BrIO4Sr2Y2 [P4mm]; BEEF-vdW; computed bandgap 2.58 eV
strontium metatantalate (SrTa2O6) [P4/mmm]; optB88-vdW; formation energy from the elements -3.46 eV/atom
Fr2H6Sn [P-3m1]; RS-DDH; computed bandgap 3.02 eV
IrNa4S4 [C2/m]; PBEsol (remark: not the ground state); total magnetic moment per atom 0.31 Bohr magnetons per atom
Pb3Se4 [C2/m]; PBEsol; near-Fermi-level density of states (DOS, window half-width ≈ 0.2 eV) 0.506 states/eV per atom
In2GaSe2S [P3m1], at 0.5 GPa; SevenNet-l3i5+D3(BJ) (machine-learned potential); average volume per atom 26.4 Å3/atom
Ir2SiZr [Cmcm], under biaxial strain of -1.5% in the (010) plane; r2SCAN; average volume per atom 15.3 Å3/atom
HgTe4Zn3 [I-42m]; vdW-DF3-opt1; average volume per atom 29.4 Å3/atom
Nb2Se7TeZr2 [Pm]; vdW-DF2; near-Fermi-level density of states (DOS, window half-width ≈ 0.4 eV) 0.512 states/eV per atom
Cd3S2Se [R3m]; rev-vdW-DF2; directional harmonic mean hole mass ⟨1/mh*⟩⁻¹ 0.238 m0
Y3Zn4Al2 [C2/m]; MS0 (remark: doubtful: it includes the strain energy of another functional's geometry); formation energy from the elements -0.49 eV/atom
BeHg3SeTe3 [Amm2], at a pressure of 3 GPa; HSE06; computed bandgap 0.67 eV
C2H6Cl2SO [P2_1]; rVV10; computed bandgap 2.32 eV
AlAsBa2Sn [P2_1/m]; MACE-MPA-0 (machine-learned potential); softest optical mode frequency at q = 0 (negative if unstable) 38.38 1/cm
SiSb2Te4 [R3m], R3m order with 10% unlike pairs; HSE06; computed bandgap 0.00 eV
In3Al2P5 [R3m], -3% biaxial strain in the (11-20) plane; r2SCAN; average volume per atom 22.6 Å3/atom
PtSe2Te4Ti2 [P-6m2]; vdW-DF; near-Fermi-level density of states (DOS, window half-width ≈ 0.2 eV) 0.688 states/eV per atom
AuLuOS [Cmme]; HSE06; computed minimum direct band gap 0.779 eV
Al2InN4Y [P3m1]; HSE03; computed minimum direct band gap 2.207 eV
MgO4V2 [I4_1/amd]; N12; average volume per atom 10.1 Å3/atom; vs observed: MgO4V2 (Fd-3m): volume = 10.66 Å³/atom (diffraction)
PtS3SeZr [Pm]; PBE0; computed minimum direct band gap 2.303 eV; median of the optical transition energies 5.195 eV
H2KO3PS [Cm]; HSE06@PBE; computed minimum direct band gap 6.051 eV
CuFeO3SeSr2 [P4/nmm]; HSE03; total magnetic moment per atom 0.62 Bohr magnetons per atom
NiAs-type scandium monotelluride; r2SCAN; near-Fermi-level density of states (DOS, window half-width ≈ 0.2 eV) 0.778 states/eV per atom